First-principles data

WC predicts that boron nitride (F$\bar{4}$3m, cubic) (at 16 GPa) has a calculated band gap of 4.46 eV. In experiments on BN (cubic, F-43m) at ambient pressure, the band gap is 6.0 eV.

optB88-vdW gives AlB2-type ScB2 (P6/mmm) (+1.6% biaxial strain in the (10-10) plane) a calculated band gap of 0.00 eV. Experimentally, unstrained ScB2 (P6/mmm) has a band gap of 0 eV (a metal, no gap).

LDA (VWN) predicts that alpha-sodium cobalt oxide (+0.5% biaxial strain in the (0001) plane) has a calculated band gap of 0.74 eV.

PBE+D3 predicts that Al$_{2}$PSb (P$\bar{4}$m2, tetragonal) (-0.75% uniaxial strain along [001]) has a calculated band gap of 0.62 eV.

LDA gives rocksalt cesium chloride a calculated band gap of 4.74 eV. Experiment gives CsCl (Pm-3m) a band gap of 8.3 eV.

PBEsol predicts that AuCu3-type lanthanum tristannide (on the lattice of LaPb3) has a calculated band gap of 0.00 eV. Experimentally, unstrained LaSn3 (Pm-3m) has a band gap of 0 eV (a metal, no gap).

r2SCAN predicts that GaBP$_{2}$ (P3m1, trigonal) has a calculated band gap of 0.61 eV.

PBEsol gives Al$_{2}$GaScN$_{4}$ (P4mm, tetragonal) a calculated band gap of 0.68 eV.

PBEsol predicts that Nb$_{2}$TaN$_{3}$ (P$\bar{6}$2m, hexagonal) has a calculated band gap of 0.00 eV.

HSE06+D3(BJ) predicts that B2NP (Cm) (+1.5% uniaxial strain along [010]) (remark: doubtful: the step to a band edge, which was taken from another method's bands, may not hold here) has a calculated band gap of 0.00 eV.

GW (G₀W₀@PBE) gives NaN3 (R-3m) (at 6 GPa) a calculated band gap of 7.37 eV.

HSE06 gives AlBP$_{2}$ (R3m, rhombohedral) (-2% uniaxial strain along [11-20]) a calculated band gap of 0.85 eV.

HSE06@PBE gives zincblende zinc telluride (at 1 GPa) a calculated band gap of 2.31 eV. Experiment gives ZnTe (F-43m) at ambient pressure a band gap of 2.3 eV (bulk).

HSE06@PBE gives layered alpha-lithium aluminate (+1.6% biaxial strain in the (11-20) plane, other dimensions held) a calculated band gap of 7.95 eV.

PBE gives antifluorite sodium oxide (-3% uniaxial strain along [001]) a calculated band gap of 2.05 eV.

LAK predicts that marcasite iron disulfide (Pnnm, orthorhombic) has a calculated band gap of 1.45 eV.